PET-OMat-S (machine-learned potential) predicts that TiNiSi (space group F-43m) (-1.2% uniaxial strain along [001]) has a directionally averaged lattice thermal conductivity κL at 300 K of 31.16 W m-1 K-1, a lattice thermal conductivity perpendicular to the c axis at 300 K of 30.64 W m-1 K-1, a c-axis lattice thermal conductivity at 300 K of 32.21 W m-1 K-1 and a Tr(κL)/3 at 300 K with zero isotopic mass variance of 35.35 W m-1 K-1. DFT-PBEsol gives ordered AlP0.5Sb0.5 (space group P3m1) (under an applied pressure of 2 GPa) (remark: doubtful) a directionally averaged lattice thermal conductivity κL at 300 K of 20.12 W m-1 K-1, a lattice thermal conductivity perpendicular to the c axis at 300 K of 23.42 W m-1 K-1, a c-axis lattice thermal conductivity at 300 K of 13.51 W m-1 K-1 and a Tr(κL)/3 at 300 K with zero isotopic mass variance of 20.27 W m-1 K-1. PET-OMAD-S (machine-learned potential) gives 3C-silicon carbide (space group F-43m) (+3.6% [001]/[110] shear strain) a directionally averaged lattice thermal conductivity κL at 300 K of 467.7 W m-1 K-1 and a Tr(κL)/3 at 300 K with zero isotopic mass variance of 544.6 W m-1 K-1. Measurements on unstrained SiC (β, F-43m) find a thermal conductivity of 4.9 W/(cm K), or 490 W/(m K). PET-OMat-S (machine-learned potential) predicts that CdZn2Te3 (space group I-4m2) has a directionally averaged lattice thermal conductivity κL at 300 K of 6.049 W m-1 K-1, a lattice thermal conductivity perpendicular to the c axis at 300 K of 6.667 W m-1 K-1 and a Tr(κL)/3 at 300 K with zero isotopic mass variance of 6.192 W m-1 K-1. PET-OMat-S (machine-learned potential) predicts that BN (boron nitride) (space group F-43m) has a directionally averaged lattice thermal conductivity κL at 300 K of 758.9 W m-1 K-1 and a Tr(κL)/3 at 300 K with zero isotopic mass variance of 1579 W m-1 K-1. As measured, BN (F-43m) has a thermal conductivity of 748 W/(m K) (cubic, 300 K). DFT-PBEsol gives Al3P2Sb (space group I-4m2) (remark: doubtful) a directionally averaged lattice thermal conductivity κL at 300 K of 24.82 W m-1 K-1, a lattice thermal conductivity perpendicular to the c axis at 300 K of 30.35 W m-1 K-1, a c-axis lattice thermal conductivity at 300 K of 13.77 W m-1 K-1 and a Tr(κL)/3 at 300 K with zero isotopic mass variance of 25.12 W m-1 K-1. PET-MAD-S 1.6 (machine-learned potential) predicts that zincite (zinc oxide) (+1.2% equibiaxial strain in (0001)) has a directionally averaged lattice thermal conductivity κL at 300 K of 53.09 W m-1 K-1, a lattice thermal conductivity perpendicular to the c axis at 300 K of 49.83 W m-1 K-1, a c-axis lattice thermal conductivity at 300 K of 59.60 W m-1 K-1 and a Tr(κL)/3 at 300 K with zero isotopic mass variance of 59.06 W m-1 K-1. When unstrained ZnO (P63mc) is measured, the thermal conductivity is 54 W/(m K) (single crystal, along c, 300 K). When unstrained ZnO (wurtzite, P63mc) is measured, the thermal conductivity is 0.54 W/(cm K) (300 K) and the thermal conductivity is 60 W/(m K) (in the basal plane). PET-OMAD-S (machine-learned potential) gives PdTiSi (space group F-43m) a directionally averaged lattice thermal conductivity κL at 300 K of 29.54 W m-1 K-1 and a Tr(κL)/3 at 300 K with zero isotopic mass variance of 31.83 W m-1 K-1. PET-OMAD-S (machine-learned potential) gives ordered Ga0.5Sc0.5N (space group R3m) a directionally averaged lattice thermal conductivity κL at 300 K of 58.21 W m-1 K-1, a lattice thermal conductivity perpendicular to the c axis at 300 K of 66.64 W m-1 K-1, a c-axis lattice thermal conductivity at 300 K of 41.35 W m-1 K-1 and a Tr(κL)/3 at 300 K with zero isotopic mass variance of 60.43 W m-1 K-1. DFT-PBEsol predicts that diamond (carbon) (under an applied pressure of 15 GPa) has a directionally averaged lattice thermal conductivity κL at 300 K of 2709 W m-1 K-1 and a Tr(κL)/3 at 300 K with zero isotopic mass variance of 3664 W m-1 K-1. As measured, C (diamond, Fd-3m) at ambient pressure has a thermal conductivity of 19.5 W/(cm K) (300 K). DFT-PBEsol gives zinc-blende GaP (space group F-43m) (at 1 GPa) a directionally averaged lattice thermal conductivity κL at 300 K of 108.7 W m-1 K-1 and a Tr(κL)/3 at 300 K with zero isotopic mass variance of 122.6 W m-1 K-1. As measured, GaP (F-43m) at ambient pressure has a thermal conductivity of 100 W/(m K) (300 K). PET-OMat-S (machine-learned potential) gives Mg2CaAs2 (space group P-3m1) a directionally averaged lattice thermal conductivity κL at 300 K of 5.366 W m-1 K-1, a lattice thermal conductivity perpendicular to the c axis at 300 K of 5.674 W m-1 K-1, a c-axis lattice thermal conductivity at 300 K of 4.750 W m-1 K-1 and a Tr(κL)/3 at 300 K with zero isotopic mass variance of 5.427 W m-1 K-1. PET-OMat-S (machine-learned potential) gives wurtzite ZnS (space group P63mc) (-0.8% biaxial strain in the (0001) plane) a directionally averaged lattice thermal conductivity κL at 300 K of 34.36 W m-1 K-1, a lattice thermal conductivity perpendicular to the c axis at 300 K of 33.82 W m-1 K-1, a c-axis lattice thermal conductivity at 300 K of 35.43 W m-1 K-1 and a Tr(κL)/3 at 300 K with zero isotopic mass variance of 38.10 W m-1 K-1. In experiments on unstrained ZnS (F-43m), the thermal conductivity is 27 W/(m K) (300 K). In experiments on unstrained ZnS (phase not stated), the thermal conductivity is 27 W/(m K) (polycrystal, CVD, multispectral grade). In experiments on unstrained ZnS (wurtzite, P63mc), the thermal conductivity is 27 W/(m K) (in the basal plane). PET-OMat-S (machine-learned potential) predicts that zinc-blende GaAs (space group F-43m) has a directionally averaged lattice thermal conductivity κL at 300 K of 31.08 W m-1 K-1 and a Tr(κL)/3 at 300 K with zero isotopic mass variance of 31.69 W m-1 K-1. Measurements on it find a thermal conductivity of 0.46 W/(cm K) (300 K). PET-OMAD-S (machine-learned potential) gives Ge2Si (space group I4_1/amd) a directionally averaged lattice thermal conductivity κL at 300 K of 46.96 W m-1 K-1, a lattice thermal conductivity perpendicular to the c axis at 300 K of 52.79 W m-1 K-1, a c-axis lattice thermal conductivity at 300 K of 35.29 W m-1 K-1 and a Tr(κL)/3 at 300 K with zero isotopic mass variance of 55.44 W m-1 K-1. PET-OMAD-S (machine-learned potential) gives zinc blende aluminum arsenide a directionally averaged lattice thermal conductivity κL at 300 K of 64.72 W m-1 K-1 and a Tr(κL)/3 at 300 K with zero isotopic mass variance of 64.72 W m-1 K-1. In experiments on it, the thermal conductivity is 98 W/(m K) (300 K). DFT-PBEsol gives rock salt lead telluride (space group Fm-3m) a directionally averaged lattice thermal conductivity κL at 300 K of 2.531 W m-1 K-1 and a Tr(κL)/3 at 300 K with zero isotopic mass variance of 2.542 W m-1 K-1. When PbTe (Fm-3m) is measured, the thermal conductivity is 2 W/(m K) (300 K). PET-OMat-S (machine-learned potential) gives half-Heusler NiScSb (-0.5% equibiaxial strain in (111)) a directionally averaged lattice thermal conductivity κL at 300 K of 12.89 W m-1 K-1, a lattice thermal conductivity perpendicular to the c axis at 300 K of 13.02 W m-1 K-1, a c-axis lattice thermal conductivity at 300 K of 12.62 W m-1 K-1 and a Tr(κL)/3 at 300 K with zero isotopic mass variance of 13.28 W m-1 K-1. In the lab, unstrained NiScSb (F-43m) shows a thermal conductivity of 8.1 W/(m K) (295 K, measured total). PET-OMat-S (machine-learned potential) gives O3-NaRhO2 (space group R-3m) a directionally averaged lattice thermal conductivity κL at 300 K of 30.71 W m-1 K-1, a lattice thermal conductivity perpendicular to the c axis at 300 K of 42.74 W m-1 K-1, a c-axis lattice thermal conductivity at 300 K of 6.636 W m-1 K-1 and a Tr(κL)/3 at 300 K with zero isotopic mass variance of 30.74 W m-1 K-1. PET-MAD-S 1.6+D3(BJ) (machine-learned potential) gives magnesite (magnesium carbonate) (+0.5% equibiaxial strain in (0001)) a directionally averaged lattice thermal conductivity κL at 300 K of 17.29 W m-1 K-1, a lattice thermal conductivity perpendicular to the c axis at 300 K of 17.12 W m-1 K-1, a c-axis lattice thermal conductivity at 300 K of 17.62 W m-1 K-1 and a Tr(κL)/3 at 300 K with zero isotopic mass variance of 17.74 W m-1 K-1. When unstrained MgCO3 (magnesite, R-3c) is measured, the thermal conductivity is 5.83 W/(m K), the thermal conductivity is 5.82 W/(m K) (298 K, natural) and the thermal conductivity is 5.83 W/(m K) (polycrystal, 298 K, average over crystal orientations). PET-OMat-S (machine-learned potential) gives cubic BaF2 (space group Fm-3m) (-3% biaxial strain in the (111) plane) a directionally averaged lattice thermal conductivity κL at 300 K of 6.617 W m-1 K-1, a lattice thermal conductivity perpendicular to the c axis at 300 K of 7.026 W m-1 K-1, a c-axis lattice thermal conductivity at 300 K of 5.800 W m-1 K-1 and a Tr(κL)/3 at 300 K with zero isotopic mass variance of 6.634 W m-1 K-1. As measured, unstrained BaF2 (Fm-3m) has a thermal conductivity of 0.109 W/(cm K) (single crystal, 305 K) and a thermal conductivity of 11.7 W/(m K). PET-OMat-S+D3(BJ) (machine-learned potential) predicts that hexagonal lanthanum oxysulfide has a directionally averaged lattice thermal conductivity κL at 300 K of 10.90 W m-1 K-1, a lattice thermal conductivity perpendicular to the c axis at 300 K of 12.05 W m-1 K-1, a c-axis lattice thermal conductivity at 300 K of 8.610 W m-1 K-1 and a Tr(κL)/3 at 300 K with zero isotopic mass variance of 10.92 W m-1 K-1. As measured, La2O2S (P-3m1) has a thermal conductivity of 0.05 W/(cm K) (hexagonal, single crystal). PET-OMat-S (machine-learned potential) predicts that NaAlSi (space group F-43m) has a directionally averaged lattice thermal conductivity κL at 300 K of 6.894 W m-1 K-1 and a Tr(κL)/3 at 300 K with zero isotopic mass variance of 6.901 W m-1 K-1. PET-OMat-S+D3(BJ) (machine-learned potential) predicts that cubic indium phosphide (space group F-43m) (-0.75% equibiaxial strain in (001)) has a directionally averaged lattice thermal conductivity κL at 300 K of 65.06 W m-1 K-1, a lattice thermal conductivity perpendicular to the c axis at 300 K of 63.12 W m-1 K-1, a c-axis lattice thermal conductivity at 300 K of 68.92 W m-1 K-1 and a Tr(κL)/3 at 300 K with zero isotopic mass variance of 65.70 W m-1 K-1. As measured, InP (zincblende, F-43m) has a thermal conductivity of 0.67 W/(cm K) (300 K, n-type, 7e15 to 2e17 cm-3, macrocrystalline). As measured, unstrained InP (F-43m) has a thermal conductivity of 68 W/(m K) (300 K, handbook value). As measured, unstrained InP (zincblende, F-43m) has a thermal conductivity of 68 W/(m K) (298 K).